{"formula": "orthorhombic GaSnO(BO₃)", "sg": "Pnma", "xc": "r2SCAN+rVV10", "volume per atom [Å^3/atom]": 12}
{"formula": "trigonal thallium selenite (Tl₂SeO₃)", "sg": "P-3", "xc": "r2SCAN+rVV10", "volume per atom [Å^3/atom]": 20}
{"formula": "LiBe2(BO3)F2", "sg": "Ccc2", "xc": "DFT (r2SCAN)", "volume per atom [Å^3/atom]": 13}
{"formula": "LaIr2Ge2", "sg": "P4/nmm", "xc": "DFT (r2SCAN)", "volume per atom [Å^3/atom]": 19}
{"formula": "monoclinic La₄BC₅", "sg": "P2/m", "xc": "DFT (r2SCAN)", "volume per atom [Å^3/atom]": 17}
{"formula": "NaTaB2O6", "sg": "Cm", "xc": "hybrid DFT (HSE06)", "volume per atom [Å^3/atom]": 13}
{"formula": "fergusonite yttrium niobate", "sg": "C2/c", "xc": "DFT (r2SCAN)", "volume per atom [Å^3/atom]": 12, "experiment": "volume 12.36 Å³/atom (diffraction)"}
{"formula": "PbSeO3", "sg": "P21/m", "xc": "rev-vdW-DF2", "volume per atom [Å^3/atom]": 16, "experiment": "volume 15.93 Å³/atom (diffraction)"}
{"formula": "orthorhombic Na₂LiI₃", "sg": "Cmc2₁", "xc": "r2SCAN+rVV10", "volume per atom [Å^3/atom]": 37}
{"formula": "orthorhombic RbTlF₂", "sg": "Pmmn", "xc": "DFT (r2SCAN)", "volume per atom [Å^3/atom]": 22}
{"formula": "rhombohedral PbGeSe₂", "sg": "R-3m", "xc": "r2SCAN+rVV10", "volume per atom [Å^3/atom]": 25}
{"formula": "cubic Tl₂Sr₂(CO₃)₃", "sg": "I2₁3", "xc": "DFT (r2SCAN)", "volume per atom [Å^3/atom]": 15}
{"formula": "orthorhombic LiLaMgNiIn₂", "sg": "Cmcm", "xc": "DFT-PBE", "volume per atom [Å^3/atom]": 23}
{"formula": "rhombohedral cadmium cyanamide (CdCN₂)", "sg": "R-3m", "xc": "rev-vdW-DF2", "volume per atom [Å^3/atom]": 13, "experiment": "volume 13.10 Å³/atom (diffraction)"}
{"formula": "cubic RuOsAl₂", "sg": "Fm-3m", "xc": "DFT (r2SCAN)", "volume per atom [Å^3/atom]": 13}
{"formula": "orthorhombic HfNiAs", "sg": "Pnma", "xc": "DFT-PBE", "volume per atom [Å^3/atom]": 15}
{"formula": "delafossite PdRhO₂", "xc": "r2SCAN+rVV10", "volume per atom [Å^3/atom]": 12}
{"formula": "tetragonal MgS₂", "sg": "P-42₁m", "xc": "DFT (r2SCAN)", "volume per atom [Å^3/atom]": 21}
{"formula": "layered lithium cobalt oxide", "xc": "DFT (r2SCAN)", "volume per atom [Å^3/atom]": 8, "experiment": "volume 8.06 Å³/atom (diffraction)"}
{"formula": "Rb2PtH6", "sg": "Fm-3m", "xc": "DFT (r2SCAN)", "volume per atom [Å^3/atom]": 17}
{"formula": "LiCuF4", "sg": "I4/mcm", "xc": "DFT (r2SCAN)", "volume per atom [Å^3/atom]": 10}
{"formula": "orthorhombic Cs₂CaZn₂Te₄", "sg": "Ibam", "xc": "DFT (r2SCAN)", "volume per atom [Å^3/atom]": 39}
{"formula": "hexagonal CaPtAs", "sg": "P6₃/mmc", "xc": "DFT (r2SCAN)", "volume per atom [Å^3/atom]": 21}
{"formula": "K2LiAs", "sg": "Cmcm", "xc": "r2SCAN+rVV10", "volume per atom [Å^3/atom]": 30}
{"formula": "rhombohedral Cs₁₁Lu₅W₁₂O₄₉", "sg": "R3m", "xc": "DFT (r2SCAN)", "volume per atom [Å^3/atom]": 20}
{"formula": "rhombohedral AgScS₂", "sg": "R3m", "xc": "DFT (r2SCAN)", "volume per atom [Å^3/atom]": 21}
{"formula": "cubic strontium germanate (SrGeO₃)", "sg": "Pm-3m", "xc": "hybrid DFT (HSE06)", "volume per atom [Å^3/atom]": 11, "experiment": "SrGeO3 (C2/c): volume 15.91 Å³/atom (293 K, diffraction)"}
{"formula": "Rb2SrTa2O7", "sg": "I4/mmm", "xc": "DFT (r2SCAN)", "volume per atom [Å^3/atom]": 15}
{"formula": "hexagonal Sc₃CoAl₃Ge₂", "sg": "P-62m", "xc": "DFT (r2SCAN)", "volume per atom [Å^3/atom]": 17}
{"formula": "rhombohedral CdAlSbTe", "sg": "R3m", "xc": "DFT (r2SCAN)", "volume per atom [Å^3/atom]": 32}
{"formula": "orthorhombic RbLiPdAs₂", "sg": "Cmcm", "xc": "DFT (r2SCAN)", "volume per atom [Å^3/atom]": 24}
{"formula": "LiMnS2", "sg": "P4/mmm", "xc": "DFT (r2SCAN)", "volume per atom [Å^3/atom]": 16}